First-principles data

antiperovskite Sc3InN; PET-OMat-S (machine-learned potential); volume: 18 Å³ per atom [experiment: volume = 17.60 Å³/atom (diffraction)]
Cs3Bi3Se5S in Cm; PET-OMAD-S (machine-learned potential); volume: 32 Å³ per atom
TaPt4 in I4/m; r2SCAN meta-GGA; volume: 16 Å³ per atom
MgCu2Sn in Fm-3m; DFT-LDA; volume: 15 Å³ per atom
Pt5ZnSe in P4/mmm; DFT-LDA; volume: 16 Å³ per atom
Tl2ZrBr6 in C2/m; r2SCAN meta-GGA; volume: 33 Å³ per atom
BaMgZrSe4 in P4/nbm; BEEF-vdW; volume: 34 Å³ per atom
Sc3HfCu2 in P4/mmm; DFT-LDA; volume: 18 Å³ per atom
Ba2ZrTiO6 in Fm-3m, +1.5% axial strain in the [111] direction; r2SCAN meta-GGA; volume: 14 Å³ per atom
GaAlAs2 in R3m; optB88-vdW; volume: 24 Å³ per atom
BaSr2SiO5 in Fmmm; SevenNet-0+D3(BJ) (machine-learned potential); volume: 15 Å³ per atom
Pb3S2Se in I4/mmm, 4 GPa; HSE06 hybrid DFT; volume: 26 Å³ per atom